Calculated properties

Crystal & Symmetry & System & lab value & Method & Remark & Result \\
\hline
CuSn2 & Cmmm & on the lattice of CuIn2 & - & rev-vdW-DF2 & - & near-Fermi-level density of states (DOS, window half-width ≈ 0.2 eV) 0.391 states/eV per atom \\
rhombohedral CaZnO2 & No. 166 & - & - & GGA-PBEsol & - & average electron effective mass 0.31 m_e \\
tetragonal Ta5Co11 & No. 99 & - & - & MACE-MPA-0 (machine-learned potential) & - & incompressibility 211 GPa \\
orthorhombic FeB4 & No. 58 & 2.5 GPa & FeB4 (Pnnm) at ambient pressure: volume = 7.28 Å³/atom (diffraction) & GGA-PBE & - & atomic volume 7.2 A^3/atom \\
tetragonal BaFe2P2 & No. 139 & -2% equibiaxial strain in (100) & - & GGA-PBEsol & - & theoretical bandgap 0.00 eV \\
HfSiO4 & Cmmm & - & - & GGA-PBE & - & lowest Γ-point phonon frequency excluding acoustic modes (imaginary reported as negative) 152.1 cm-1 \\
trigonal GeBi2Sb2Se7 & No. 156 & +1% biaxial (0001) strain at constant perpendicular cell length & - & HSE06@PBE & doubtful: the step to a band edge, which was taken from another method's bands, may not hold here & theoretical bandgap 0.36 eV \\
monoclinic GeCSi2O8 & No. 5 & - & - & MACE-MPA-0 (machine-learned potential) & - & VRH shear modulus G 41.55 GPa; Young's modulus E in the Hill approximation 88.30 GPa \\
orthorhombic MoPtNi & No. 44 & under uniaxial strain of -2% in the [001] direction & - & GGA-PBEsol & - & length of lattice vector a 2.695 Å; unit-cell edge length b 3.806 Å; c-axis length 7.822 Å; crystal density 14.48 g/cm^3; nearest-neighbor distance averaged over all atoms 2.586 Å; shortest center-to-vertex distance in the Pt coordination polyhedron 2.581 Å \\
trigonal GeSSe & No. 156 & - & - & r²SCAN & - & theoretical bandgap 0.18 eV \\
cubic Zn3Sb2 & No. 224 & - & - & r²SCAN & - & atomic volume 24.8 A^3/atom \\
tetragonal ordered CdSe0.2Te0.8 & No. 82 & under uniaxial strain of +4.5% in the [110] direction & unstrained CdSe0.2Te0.8 (alloy, F-43m): band gap = 1.43 eV (photoluminescence) & r²SCAN & - & theoretical Eg^dir 1.097 eV \\
Ge3Si5 & Amm2 & -2.4% uniaxial strain along [010], other dimensions held & - & LDA & - & E_strained − E_unstrained 6.889 meV per atom; uniaxial stress (tension positive) -4.500 GPa \\
tetragonal TiVC2 & No. 123 & - & - & PET-OMat-S (machine-learned potential) & - & C44 177.6 GPa; ν (Hill average) 0.218; polycrystalline longitudinal sound velocity 10.04 km/s; transverse elastic wave velocity in the polycrystal 6.028 km/s; elastic Debye temperature θD 935.7 K \\
tetragonal IrCoNiSi6 & No. 107 & +3% biaxial (001) strain at constant perpendicular cell length & - & PET-MAD-S 1.6 (machine-learned potential) & - & E_strained − E_unstrained 23.55 meV per atom; average in-plane normal stress (+ tensile, − compressive) 8.639 GPa \\
hexagonal CdSe & No. 186 & with the lattice vectors of CdS & - & GGA-PBEsol & - & nearest-neighbor distance averaged over all atoms 2.525 Å; average distance from the Se site to its 4 nearest neighbors 2.526 Å \\
monoclinic AlSb & No. 8 & relaxed from the Cm phase & AlSb (F-43m): volume = 28.86 Å³/atom (diffraction) & LDA & - & atomic volume 22.6 A^3/atom \\
AuCu2I3 & P3m1 & +2.4% uniaxial strain along [11-20] & - & PBE+D4 & - & average electron effective mass 0.10 m_e \\
Ga2B2N3P & Pmm2 & at 2 GPa & - & r²SCAN & doubtful & hole effective mass (harmonic mean over directions) 1.151 m_e \\
matlockite-type SrFCl & - & under uniaxial strain of +3% in the [100] direction & - & PBE0@PBE & - & theoretical Eg^dir 8.124 eV \\
In3GaAs2Bi2 & P-4m2 & on the lattice of In3GaAs2Sb2 & - & GGA-PBE & without LO-TO splitting & highest-frequency Γ mode without LO–TO splitting 203 cm-1 \\
GeBiSbSe4 & - & 2D sheet & - & rev-vdW-DF2 & - & length of lattice vector a 4.029 Å; nearest-neighbor distance averaged over all atoms 2.804 Å; vertical height h between the lowest and highest atoms 10.60 Å \\
YGaAl2N4 & Pm & - & - & GGA-PBEsol & - & average electron effective mass 0.26 m_e \\
cubic CdS & No. 216 & with the lattice vectors of CdSe & unstrained CdS (P63mc): Young's modulus = 41 GPa (polycrystal, 298 K); unstrained CdS (hexagonal, P63mc): shear modulus = 15 GPa (293 K, polycrystal average from single-crystal data) & GGA-PBE & - & VRH shear modulus G 18.03 GPa; Young's modulus E in the Hill approximation 44.36 GPa; C11 43.58 GPa; C12 19.32 GPa; C44 23.52 GPa \\